barium yttrium gallium telluride Ba2YGaTe5 [Cmc2_1, no. 36]; revPBE; cell volume per atom: 38.0 Å^3/atom; vs measured: volume = 34.73 Å³/atom (153 K, diffraction)
potassium borohydride [P4_2/nmc, no. 137]; optB86b-vdW; cell volume per atom: 11.8 Å^3/atom; vs measured: volume = 12.01 Å³/atom (diffraction)